Calculations on filled skutterudite LaFe4Sb12 with r²SCANh yield a lattice constant a of 9.229 Å. When it is measured, a = 9.139 Å.
Calculations on orthorhombic germanium(IV) sulfide with revPBE+D3 yield a lattice constant a of 11.716 Å, a lattice constant b of 22.388 Å and a lattice constant c of 6.727 Å. In the lab, GeS2 (Fdd2) shows a = 11.66, b = 22.34, c = 6.86 Å (diffraction, on the paper's own axes).
Calculations on delafossite palladium cobaltate with r2SCAN meta-GGA yield a lattice constant a of 2.827 Å and a lattice constant c of 17.752 Å. In the lab, CoPdO2 (R-3m) shows a = 2.83, c = 17.745 Å (3R delafossite, powder X-ray diffraction).
Calculations on Na3VB6O13 (P212121) with revPBE+D3 yield a lattice constant a of 7.687 Å, a lattice constant b of 10.245 Å and a lattice constant c of 12.491 Å. Measurements on it find a = 7.736, b = 10.188, c = 12.57 Å (273 K, diffraction, on the paper's own axes).
Calculations on cubic Laves phase HfCo2 with r²SCAN-L yield a lattice constant a of 6.930 Å. As measured, it has a = 6.908 Å (MgCu2 type).
With PBE0, we obtain for K2NiF4-type strontium orthotitanate a lattice constant a of 3.881 Å and a lattice constant c of 12.544 Å. In the lab, Sr2TiO4 (I4/mmm) shows a = 3.89, c = 12.609 Å (tetragonal Ruddlesden-Popper n=1, ceramic, powder XRD).
Calculations on γ-titanium aluminide (P4/mmm, tetragonal) with r²SCAN+D3 yield a lattice constant a of 2.794 Å and a lattice constant c of 4.036 Å. In experiments on TiAl (tetragonal P4/mmm), a = 2.831, c = 4.067 Å (phase in multiphase Ta-doped Ti-Al alloy, XRD Rietveld refinement).
Calculations on B11 TiAu with B3LYP yield a lattice constant a of 3.334 Å and a lattice constant c of 6.279 Å. When it is measured, a = 3.335, c = 6.028 Å.